First-principles data

DFT-LDA run on Cd2STe (P3m1) finished: volume = 28.4 Å^3/atom
optB88-vdW run on trigonal AuCuSn2 (P-3m1), uniaxial [0001] strain of -3% finished: volume = 21.5 Å^3/atom
PET-OMAD-S (machine-learned potential) run on rhombohedral ordered In0.5Ga1.5O3 (R3), uniaxial [0001] strain of +1.5% finished: volume = 10.5 Å^3/atom
SevenNet-l3i5 (machine-learned potential) run on B1 erbium antimonide, +1% (111) biaxial strain finished: volume = 29.4 Å^3/atom [measured: unstrained ErSb (Fm-3m): volume = 28.46 Å³/atom (diffraction)]